formula, symmetry, method, formation energy [eV per atom], expt.
LiLuAu2, Fm-3m, r²SCAN, -0.73, -
Mg3NbN, P-3m1, GGA-PBEsol, -0.43, -
SrSnGeSe3S, P21/m, r2SCAN+rVV10, -0.92, -
NaSbP2Se6, P21/c, r2SCAN+rVV10, -0.40, -
RaPd5P3, Cmcm, r²SCAN, -0.69, -
SmPt3B, P4mm, r²SCAN, -1.00, -
RbNaHfO3, Cmcm, r2SCAN+rVV10, -2.78, -
PbF4, I4/mmm, r2SCAN+rVV10, -2.07, formation enthalpy = -225 kcal/mol (298 K)
GaAlGeO5, C2/c, HSE06, -2.19, -
Tl2CaSe2, R-3m, r2SCAN+rVV10, -1.17, -
RbNaSn2P2, P-3m1, rev-vdW-DF2, -0.33, -
Rb2CuSbCl6, Fm-3m, r2SCAN+rVV10, -1.51, -
KNa2Ag3Sb2, R-3m, r²SCAN, -0.39, -
BaCu2As2, I4/mmm, LDA, -0.56, -
Cd2SeCl2, P-3m1, r2SCAN+D4, -1.11, -
NaPd2In, I4/mmm, LDA, -0.38, -
Li2BeF4, Pnma, r2SCAN+rVV10, -3.31, Li2BeF4 (R-3): formation enthalpy = -544.18 kcal/mol (298 K)
CsTlBr2F2, P4/mmm, r²SCAN, -1.72, -
Pd3In, P63/mmc, r²SCAN, -0.48, "Pd3In (I4/mmm): formation enthalpy = -212.6 kJ/mol (powder, 320 K, liquid-tin solution calorimetry)"
NaWO3, Pm-3m, r²SCAN, -2.29, -
Cs4K2(O2)3, Amm2, r²SCAN, -1.12, -
Na2NiF5, P4/m, r2SCAN+U, -2.43, -
CsPd2Bi2, I4/mmm, r²SCAN, -0.34, -
NaBaH3, Pm-3m, r²SCAN, -0.47, -